{"compound": "Bi2SbGaTe6", "system": "2D sheet", "method": "r²SCAN", "conduction band minimum below the vacuum level [eV]": 4.88}
{"compound": "ordered In0.5Al0.5S", "space_group": "Ima2, #46", "system": "(010) surface plane, 13.5 Å film", "method": "HISS", "calculated Eg [eV]": 1.80}
{"compound": "Rb2ZrClBr5", "space_group": "I4mm, #107", "method": "r²SCAN", "cell parameter a [Å]": 7.600, "lattice parameter c [Å]": 10.58}
{"compound": "TiV2WN2", "space_group": "Imm2, #44", "system": "(100) surface plane, 3.9 Å film", "method": "r²SCAN", "avg. NN distance rNN [Å]": 1.974, "height difference between the highest and lowest nuclei in the film [Å]": 2.829, "minimum nearest-neighbour distance [Å]": 1.931}
{"compound": "MgAgCu2", "space_group": "I4/mmm", "system": "(100) surface, 5.8 Å film", "method": "HSE06", "remark": "doubtful: it includes the strain energy of another functional's geometry", "surface formation energy [J/m²]": 1.05}
{"compound": "CrFe4Ir", "space_group": "F-43m", "system": "neutral Cr vacancy, 24-atom cell", "method": "PBEsol", "remark": "doubtful", "average DOS within approximately ±0.4 eV of the Fermi level [states/eV per atom]": 1.074, "near-EF spin polarization [%]": 12.64, "M_tot per cell [μ_B]": 24.93, "maximum site-projected spin moment [μ_B]": 2.019}
{"compound": "Pd4NiCuSn2", "space_group": "Pmmm", "method": "LDA", "remark": "doubtful: it includes the strain energy of another functional's geometry", "formation energy [eV atom⁻¹]": -0.34}
{"compound": "CsAsH", "space_group": "C2/m, #12", "method": "PET-OMAD-S (machine-learned potential)", "incompressibility [GPa]": 10}
{"compound": "ordered Cs0.5Rb1.5PtBi2", "space_group": "Amm2, #38", "method": "HSE06", "Rb–neighbour distance averaged over the 2 closest atoms [Å]": 3.498}
{"compound": "YBiO3", "space_group": "R3c, #161", "system": "Sb(Bi), 1 in 6", "method": "r²SCAN", "calculated largest spacing between adjacent energy levels near the Fermi level [eV]": 3.214, "calculated ε(lowest unoccupied) − ε(highest occupied) [eV]": 3.214, "expt.": "YBiO3 (defective fluorite-type cubic, Fm-3m): smallest direct gap 3.6 eV (film, spectroscopic ellipsometry and optical transmission)"}
{"compound": "LaNbMnGe2", "space_group": "I-4m2, #119", "method": "HSE06", "magnetic moment per atom [Bohr magnetons per atom]": 0.59}
{"compound": "Al2Cu", "space_group": "P21/m", "system": "(010) surface, 7.0 Å film", "method": "r2SCAN+D4", "work function φ [eV]": 4.19}
{"compound": "Cs2LaLuS4", "space_group": "P-3m1", "system": "neutral La vacancy, 32-atom cell, from the pure elements", "method": "r²SCAN", "energy of formation [eV]": 10.63}
{"compound": "MgZn2S2Se", "space_group": "P3m1, #156", "system": "V(Zn)× (site 2 of 4), 48-atom cell, from the pure elements", "method": "PBEsol", "energy of formation [eV]": 3.89}
{"compound": "In4AlP3Sb2", "space_group": "I-4m2", "system": "(100) surface, 4.3 Å film", "method": "BEEF-vdW", "remark": "doubtful: it includes the strain energy of another functional's geometry", "surface formation energy [J/m²]": 0.46}
{"compound": "CuSn2As3", "space_group": "Cc, #9", "system": "(010) surface plane, 6.2 Å film", "method": "PBEsol", "surface formation energy [J/m²]": 0.64}
{"compound": "ordered Ga0.5Al1.5NAs", "space_group": "Pm, #6", "system": "Zn(Al) (site 1 of 3), 1 in 12", "method": "WC", "remark": "doubtful", "average DOS within approximately ±0.4 eV of the Fermi level [states/eV per atom]": 0.116}
{"compound": "ScInW2O8", "space_group": "P-3m1, #164", "method": "HSE06", "atomic volume [Å3/atom]": 18.7}
{"compound": "AgInSe2", "space_group": "P21", "method": "r²SCAN", "formation energy [eV atom⁻¹]": -0.49, "expt.": "AgInSe2 (I-42d): formation enthalpy -241.8 kJ/mol"}
{"compound": "TlCuSe", "space_group": "P4/nmm, #129", "system": "2D sheet, 1 layer", "method": "MS0", "calculated direct gap Eg,dir [eV]": 1.012}
{"compound": "chalcopyrite cadmium germanium phosphide", "space_group": "I-42d, #122", "system": "Si(P), 6.25% Si", "method": "SCAN+rVV10", "M_tot per cell [μ_B]": 1, "maximum site-projected spin moment [μ_B]": 0.172}
{"compound": "Ni7Sn", "space_group": "Fm-3m, #225", "system": "Mn(Ni) (next to 12 Ni), 1 in 28", "method": "LDA", "remark": "doubtful", "M_tot per cell [μ_B]": 8.988}
{"compound": "ordered Mg0.5Hg0.5S", "space_group": "Pmc2_1, #26", "system": "(110) surface plane, 10.6 Å film", "method": "HSE06", "avg. NN distance rNN [Å]": 2.419, "height difference between the highest and lowest nuclei in the film [Å]": 8.696, "minimum nearest-neighbour distance [Å]": 2.342}
{"compound": "Ba3Au2Zn2P4", "space_group": "P-3m1, #164", "system": "Ga(Zn), 1 in 8", "method": "r²SCAN", "substitutional energy [eV]": 0.48}
{"compound": "Li2UN2", "space_group": "P-3m1, #164", "system": "(11-20) surface plane, 8.6 Å film", "method": "LDA+SOC", "remark": "doubtful: it includes the strain energy of another functional's geometry", "surface formation energy [J/m²]": 1.51}
{"compound": "BaPd3Ga4", "space_group": "P4/mmm, #123", "system": "Au(Pd) (8-fold site), 16.7% Au", "method": "r²SCAN", "doped-site bond distance d_avg, averaged over the 8 nearest neighbours [Å]": 2.665, "relative change in volume per atom [%]": 1.574}
{"compound": "Sr5Al5Sn", "space_group": "P-6m2, #187", "system": "V(Al)× (6-fold site), 44-atom cell, from the pure elements", "method": "SCAN+rVV10", "remark": "doubtful: it includes the strain energy of another functional's geometry", "energy of formation [eV]": 1.68}
{"compound": "Ru2PtAl3", "space_group": "Cmmm, #65", "method": "HSE06", "average DOS within approximately ±0.2 eV of the Fermi level [states/eV per atom]": 0.159}
{"compound": "Co2AlSi2", "space_group": "P-3m1, #164", "system": "Cd(Al), 1 in 9", "method": "GAM", "average DOS within approximately ±0.4 eV of the Fermi level [states/eV per atom]": 0.380}
{"compound": "Ta11Nb", "space_group": "Cmmm", "system": "(010) surface, 20.9 Å film", "method": "HSEsol", "average DOS within approximately ±0.2 eV of the Fermi level [states/eV per atom]": 1.008}
{"compound": "NiAs-type IrSn", "system": "(010) surface plane, 10.3 Å film", "method": "r²SCAN", "avg. NN distance rNN [Å]": 2.648, "height difference between the highest and lowest nuclei in the film [Å]": 8.579, "minimum nearest-neighbour distance [Å]": 2.615}
{"compound": "Pb7STe6", "space_group": "P-1", "method": "r²SCAN", "calculated largest spacing between adjacent energy levels near the Fermi level [eV]": 0.938, "calculated ε(lowest unoccupied) − ε(highest occupied) [eV]": 0.938}